Computed values

Calculations on C4Ge3Sn [P3m1] with PBE+D3(BJ) yield a volume of 15.8 Å³/atom. Calculations on Ag2Si2Sr [I4/mmm] (+2% biaxial strain in the (001) plane) with PBEsol yield a volume of 20.0 Å³/atom. When unstrained Ag2Si2Sr (I4/mmm) is measured, the volume is 20.11 Å³/atom (diffraction). With PBEsol, we obtain for PbGeCl4 [R-3m] (remark: doubtful) a hole mass (harmonic mean over directions) of 1.755 m_e. Calculations on ClMn2P [P4mm] with r2SCAN yield a theoretical band gap of 0.30 eV. With PET-OMat-S (machine-learned potential), we obtain for CGeSi2 [I-42d] (+1.5% biaxial strain in the (100) plane) a volume of 15.4 Å³/atom. Calculations on zinc silicate (Zn2SiO4) [I-42d] with mBJ (remark: doubtful) yield a hole mass (harmonic mean over directions) of 3.422 m_e. With r2SCAN, we obtain for AlIn3O6 [R-3] (R3 order with 12% unlike pairs) a mean electron effective mass of 0.23 m_e. With PBE, we obtain for ZnSnO3 [Pnma] (on the lattice of CdSnO3) a mean electron effective mass of 0.14 m_e.